First-principles data

Task: estimate the DFT (PBE) result for Bi₃PPt₂ (P2₁, No. 4).
Answer: computed band gap E_g 0.0 eV

Q: What does hybrid DFT (HSE06) give for ordered Hg₀.₅Zn₀.₅Te (P3m1, No. 156)?
A: The computed minimum direct band gap is 0.533 eV.

Q: What does PET-OMat-S (machine-learned potential) give for Al₃IrW (I4mm, No. 107)?
A: The lowest ω_opt(Γ) (< 0 if imaginary) is 105.1 cm-1.

Measurements on Ag0.5Au0.5 (alloy, Fm-3m) find a formation enthalpy of -0.95 kcal/mol (solid solution).
Task: estimate the PET-OMAD-S (machine-learned potential) result for AuAg (R-3m) (started as R-3m).
Answer: formation energy per atom 0.0 eV/atom

Q: What does vdW-DF2 give for Mo2Se3Te (Imm2)?
A: The directionally averaged hole effective mass (harmonic mean) is 1.129 m_e.

Q: What does DFT (LDA) give for BiC₂Ta (R3m, No. 160)?
A: The formation energy per atom is 0.8 eV/atom.

Task: estimate the DFT (LDA) result for Cu₃O₅Zn₂ (R3̄m, No. 166).
Answer: near-Fermi-level density of states (DOS, window half-width ≈ 0.2 eV) 0.782 states/eV per atom and largest atomic spin magnetic moment 0.000 Bohr magnetons

Task: estimate the DFT (r2SCAN) result for FeO₄Rb₆ (P6₃mc, No. 186).
Answer: net magnetization 0.0 μB per atom

Q: What does DFT (PBEsol) give for Nb3WO8 (P2/m) (-3% uniaxial strain along [010])?
A: The unit-cell parameter a is 4.980 Å, the b-axis length is 2.732 Å, the lattice parameter c is 9.978 Å, the theoretical density is 7.222 g/cm3, the mean NN distance is 1.990 Å and the d_min(O–first shell) is 1.958 Å.

Q: What does DFT (PBEsol) give for InVO4 (I41/a) (on the lattice of YVO4)?
A: The directionally averaged hole effective mass (harmonic mean) is 1.919 m_e.

Q: What does r2SCAN+rVV10 give for CaCdGe₂Li₄ (R3̄m, No. 166)?
A: The near-Fermi-level density of states (DOS, window half-width ≈ 0.2 eV) is 0.208 states/eV per atom.

Task: estimate the PET-OMat-S (machine-learned potential) result for CuNi (P6̄m2, No. 187).
Answer: volume 11 Å^3/atom

Q: What does optB88-vdW give for Ba₂O₆SnTi (P4/mmm, No. 123)?
A: The computed minimum direct band gap is 2.937 eV.

Task: estimate the PBE+D3(BJ) result for ordered WS₀.₇₅Se₁.₂₅ (P3m1, No. 156) (under biaxial strain of +1.5% in the (0001) plane).
Answer: E(ε) − E(0) 6.344 meV atom⁻¹ and ⟨σ_∥⟩ (tension positive) 3.679 GPa

Task: estimate the DFT (PBE) result for Fe9Co7 (Pm-3m) (-1.6% uniaxial strain along [110]).
Answer: theoretical density 8.314 g/cm3, mean NN distance 2.444 Å, d_min(Fe–first shell) 2.443 Å, longest Fe bond length in the first coordination shell 2.473 Å and strain averaged over the two transverse directions 0.470 %

Q: What does WC give for Al₂GaInO₆ (R3, No. 146)?
A: The computed band gap E_g is 3.0 eV.

Task: estimate the rev-vdW-DF2 result for TaB (tantalum monoboride) (Fm3̄m, No. 225) (at the lattice parameters of TaC).
Answer: near-Fermi-level density of states (DOS, window half-width ≈ 0.2 eV) 0.173 states/eV per atom and average Fermi velocity 6.733 10⁵ m/s

Q: What does hybrid DFT (HSE06) give for an isolated sheet of ordered WTe₁.₅S₀.₅ (strained -1.5% along both in-plane axes) (remark: doubtful)?
A: The ionization potential is 5.4 eV.

Task: estimate the hybrid DFT (HSE06) result for Hg₂SeSnTe₂ (P3̄m1, No. 164).
Answer: computed band gap E_g 0.0 eV

Task: estimate the DFT (PBEsol) result for GeMgO₅Ti (Amm2, No. 38) (under biaxial strain of +3% in the (100) plane).
Answer: longest Mg bond length in the first coordination shell 2.239 Å and perpendicular strain ε_⊥ along the (100) normal -1.962 %

Task: estimate the PBE+D3 result for a sheet of BiTeCl.
Answer: computed band gap E_g 1.9 eV

Q: What does DFT (PBE) give for BaCaSn2O6 (P4/mmm)?
A: The formation energy per atom is -2.1 eV/atom.

When Nb3Si (Pm-3m) is measured, the volume is 18.79 Å³/atom (diffraction).
Q: What does DFT (PBEsol) give for Nb₃Si (Pm3̄m, No. 221)?
A: The volume is 17 Å^3/atom.

Q: What does DFT (PBE) give for Mo₄S₅SeTe₂ (P3m1, No. 156) (remark: doubtful: so small a gap may close between the k-points)?
A: The computed band gap E_g is 0.0 eV.